DFT results

GGA-PBE run on Pt2PdNiGe4 (Pm), at 1.5 GPa finished: density of states within about 0.2 eV of the Fermi level = 0.304 states/eV per atom
DFT-LDA run on VAlGe₂ (R3m, #160), at 20 GPa finished: density of states within about 0.2 eV of the Fermi level = 1.278 states/eV per atom, mean Fermi velocity = 3.049 10⁵ m/s
GGA-PBE run on hcp Ir finished: density of states within about 0.2 eV of the Fermi level = 1.222 states/eV per atom, mean Fermi velocity = 5.265 10⁵ m/s
r²SCAN run on ZrCS (C2/m, #12), +2% biaxial strain in the (001) plane finished: density of states within about 0.2 eV of the Fermi level = 0.205 states/eV per atom
GGA-PBEsol run on NiAs-type BiPt, at 4.5 GPa finished: density of states within about 0.2 eV of the Fermi level = 0.447 states/eV per atom, mean Fermi velocity = 9.119 10⁵ m/s
GGA-PBEsol run on Ni₃PdGeSi₃ (Pm, #6), at 8 GPa finished: density of states within about 0.2 eV of the Fermi level = 0.315 states/eV per atom
PW91 run on famatinite-type Cu₃AsSe₄, +0.75% biaxial strain in the (100) plane finished: density of states within about 0.2 eV of the Fermi level = 0.441 states/eV per atom
PBE+D3(BJ) run on MoPBr (P6̄m2, #187) finished: density of states within about 0.2 eV of the Fermi level = 0.894 states/eV per atom
GGA-PBE run on CsCl-type RuSi (Pm3̄m, #221), +2% biaxial strain in the (001) plane, other dimensions held finished: density of states within about 0.2 eV of the Fermi level = 0.133 states/eV per atom
AM05 run on Ru₅W₄Ti (P4/mmm, #123), on the lattice of TiNb4Ru5 (remark: doubtful) finished: density of states within about 0.2 eV of the Fermi level = 1.268 states/eV per atom
MS2 run on Sn₂Au₃Co₃ (P6̄m2, #187), +3% biaxial strain in the (0001) plane finished: density of states within about 0.2 eV of the Fermi level = 0.531 states/eV per atom, spin polarisation near the Fermi level = -40.36 %, largest spin moment on one atom = 1.717 μB
GGA-PBEsol run on rock-salt TiC (Fm-3m) finished: density of states within about 0.2 eV of the Fermi level = 0.150 states/eV per atom, elastic constant C11 = 556.3 GPa, elastic constant C12 = 121.7 GPa, elastic constant C44 = 171.1 GPa [experimental value: C11 = 500 GPa (NaCl structure), C12 = 113 GPa, C44 = 177 GPa (single crystal)]